In3Al2As5 (R3m), Hg substituting for In (site 2 of 3), 1 in 12 | HSE06 (remark: doubtful) | calculated largest energy gap near the Fermi level: 0.681 eV | total spin magnetic moment of the cell: 0.000 Bohr magnetons | largest single-site spin moment (m$_{max}$): 0.000 Bohr magnetons
In2ScGaO6 (R3) | HSE06+D3(BJ) | calculated largest energy gap near the Fermi level: 4.039 eV | calculated energy gap between occupied and unoccupied states: 4.039 eV
wurtzite CdS, substitutional Br impurity at the S site (Br$_\text{S}$), with 12.5% bromine | PBE+D3 | calculated largest energy gap near the Fermi level: 0.954 eV | calculated energy gap between occupied and unoccupied states: 0.000 eV; vs experimental value: undoped CdS (wurtzite, P63mc): band gap = 2.45 eV (direct)
MgCdIn$_{4}$O$_{8}$ (#216), neutral vacant O site (Va$_\text{O}$) (next to 1 Cd and 3 In), supercell size: 28 atoms | HSE03 | calculated largest energy gap near the Fermi level: 1.136 eV | calculated energy gap between occupied and unoccupied states: 1.136 eV
monoclinic In$_{2}$Ge$_{2}$O$_{7}$, substitutional Ga impurity at the Ge site (Ga$_\text{Ge}$), on 1 of 6 sublattice sites | PBE | calculated largest energy gap near the Fermi level: 1.914 eV | calculated energy gap between occupied and unoccupied states: 0.019 eV; vs experimental value: undoped In2Ge2O7 (C2/m): band gap = 4.43 eV
MgI$_{2}$O$_{6}$ (#4) | mBJ | calculated largest energy gap near the Fermi level: 4.415 eV | calculated energy gap between occupied and unoccupied states: 4.415 eV
ordered ZnS$_{0.5}$Te$_{0.5}$ (#156) | PBE0@PBE | calculated largest energy gap near the Fermi level: 1.983 eV | calculated energy gap between occupied and unoccupied states: 1.983 eV; vs experimental value: ZnS0.5Te0.5 (alloy): band gap = 2.36 eV
LaYTa$_{2}$O$_{8}$ (#5) | HSE06 | calculated largest energy gap near the Fermi level: 5.691 eV | calculated energy gap between occupied and unoccupied states: 5.691 eV
rutile SnO$_{2}$, substitutional F impurity at the O site (F$_\text{O}$), (001)-oriented, in-plane biaxial strain of +2%, 1 of 16 sites doped | PBEsol | calculated largest energy gap near the Fermi level: 0.411 eV | calculated energy gap between occupied and unoccupied states: 0.000 eV; vs experimental value: undoped SnO2 (P42/mnm): band gap = 3.47 eV (298 K)
ordered ZnSe$_{0.5}$Te$_{0.5}$ (#156), biaxially strained by +3% in the (0001) plane | HSE06@PBE | calculated largest energy gap near the Fermi level: 1.309 eV | calculated energy gap between occupied and unoccupied states: 1.309 eV; vs experimental value: unstrained ZnSe0.5Te0.5 (alloy, F-43m): band gap = 2.12 eV
K$_{2}$SeS$_{2}$ (#9), substitutional P impurity at the Se site (P$_\text{Se}$), on 1 of 6 sublattice sites | PBE0@PBE | calculated largest energy gap near the Fermi level: 2.202 eV | calculated energy gap between occupied and unoccupied states: 2.202 eV | total spin magnetic moment of the cell: 1 Bohr magnetons | largest single-site spin moment (m$_{max}$): 0.200 Bohr magnetons
HfSSe (Pm) | PBE+D3(BJ) | calculated largest energy gap near the Fermi level: 0.310 eV | calculated energy gap between occupied and unoccupied states: 0.310 eV
Y$_{3}$TlZnP$_{4}$ (#215), neutral vacant Y site (Va$_\text{Y}$), supercell size: 36 atoms | PBEsol (remark: doubtful: the moment doesn't fit the electron count, so bands are partly filled on this k-mesh) | calculated largest energy gap near the Fermi level: 0.781 eV | calculated energy gap between occupied and unoccupied states: 0.000 eV
GeSi3O8 (C2), neutral Si vacancy (site 2 of 2), 24-atom cell | HSE06@PBE | calculated largest energy gap near the Fermi level: 2.692 eV | calculated energy gap between occupied and unoccupied states: 2.102 eV | total spin magnetic moment of the cell: 4 Bohr magnetons | largest single-site spin moment (m$_{max}$): 0.562 Bohr magnetons
ordered Hf$_{0.25}$Zr$_{0.75}$O$_{2}$ (#111), neutral vacant Zr site (Va$_\text{Zr}$) (site 1 of 2), supercell size: 24 atoms | LDA | calculated largest energy gap near the Fermi level: 3.070 eV | calculated energy gap between occupied and unoccupied states: 0.030 eV
ordered Ge$_{2.5}$Si$_{0.5}$N$_{4}$ (#82) | r2SCAN+D3(BJ)-ATM | calculated largest energy gap near the Fermi level: 2.786 eV | calculated energy gap between occupied and unoccupied states: 2.786 eV
ordered Cd$_{0.5}$Zn$_{0.5}$Te (#160) | HSE06 | calculated largest energy gap near the Fermi level: 1.536 eV | calculated energy gap between occupied and unoccupied states: 1.536 eV
GeSi$_{2}$N$_{4}$ (#9) | HSEsol | calculated largest energy gap near the Fermi level: 4.616 eV | calculated energy gap between occupied and unoccupied states: 4.616 eV
BiTeCl (P63mc), Sb substituting for Te, under +4.5% of biaxial strain in the (0001) plane (on the ordered crystal's own axes), 25% Sb | PBE+D3(BJ) | calculated largest energy gap near the Fermi level: 0.452 eV | calculated energy gap between occupied and unoccupied states: 0.000 eV; vs experimental value: undoped BiTeCl (polar hexagonal layered, P63mc): band gap = 0.7 eV (optical spectroscopy)
cubic SrTiO3 (Pm-3m), Ba substituting for Sr, 1 in 8 | PBE | calculated largest energy gap near the Fermi level: 1.739 eV | calculated energy gap between occupied and unoccupied states: 1.739 eV; vs experimental value: undoped SrTiO3 (Pm-3m): band gap = 3.2 eV (298 K)
ZrSnS$_{2}$Se$_{2}$ (#156) | HSE06 | calculated largest energy gap near the Fermi level: 1.175 eV | calculated energy gap between occupied and unoccupied states: 1.175 eV
Mg$_{3}$P$_{2}$ (#164), neutral vacant Mg site (Va$_\text{Mg}$) (6-fold site), supercell size: 30 atoms | PBEsol (remark: doubtful: the moment doesn't fit the electron count, so bands are partly filled on this k-mesh) | calculated largest energy gap near the Fermi level: 1.113 eV | calculated energy gap between occupied and unoccupied states: 0.000 eV; vs experimental value: undoped Mg3P2 (Ia-3): band gap = 1.6 eV (approximate value)
fluorite CaF$_{2}$, neutral vacant Ca site (Va$_\text{Ca}$), supercell size: 24 atoms | HSE06+D3(BJ) | calculated largest energy gap near the Fermi level: 8.363 eV | calculated energy gap between occupied and unoccupied states: 0.000 eV | total spin magnetic moment of the cell: 2 Bohr magnetons | largest single-site spin moment (m$_{max}$): 0.210 Bohr magnetons; vs experimental value: undoped CaF2 (Fm-3m): band gap = 12.0 eV
Sb$_{2}$S$_{3}$ (#62) | PBE+D3(BJ) | calculated largest energy gap near the Fermi level: 1.200 eV | calculated energy gap between occupied and unoccupied states: 1.200 eV; vs experimental value: band gap = 1.7 eV (0 K)